When Sr3Fe2O5 (space group Immm) is calculated with HSE06 hybrid DFT, the calculated direct band gap is 2.34 eV, the bandgap calculated with spin–orbit coupling (SOC) is 2.15 eV, the calculated density is 5.21 g/cm³ and the energy relative to competing phases is 0 meV/atom.
When monoclinic SiS2 (silicon(IV) sulfide) (space group #14) is calculated with HSE06 hybrid DFT, the calculated direct band gap is 4.17 eV.
When monoclinic BaBi2O4 (space group #12) is calculated with HSE06 hybrid DFT, the calculated direct band gap is 3.74 eV.
When rhombohedral ZnIn2S4 (indium zinc sulfide) (space group #160) is calculated with HSE06 hybrid DFT, the calculated direct band gap is 1.08 eV. Measurements on ZnIn2S4 (hexagonal, P63mc) find a band gap of 2.4 eV (powder, UV-vis diffuse reflectance).
We ran HSE06 hybrid DFT on tetragonal Li2CdSiTe4 (space group #121) and found that its calculated direct band gap is 2.09 eV.
We ran HSE06 hybrid DFT on tetragonal ordered In0.5Al0.5Sb (space group #115) and found that its calculated direct band gap is 1.20 eV, its bandgap calculated with spin–orbit coupling (SOC) is 0.96 eV, its calculated density is 4.99 g/cm³ and its energy relative to competing phases is 10 meV/atom.
We ran HSEsol on tetragonal MgAl2SnAs4 (space group #121) and found that its calculated direct band gap is 1.97 eV, its bandgap calculated with spin–orbit coupling (SOC) is 1.78 eV, its calculated density is 4.19 g/cm³ and its energy relative to competing phases is 12 meV/atom.
When monoclinic AgCdGaTe3 (space group #8) is calculated with HSE06 hybrid DFT, the calculated direct band gap is 0.71 eV.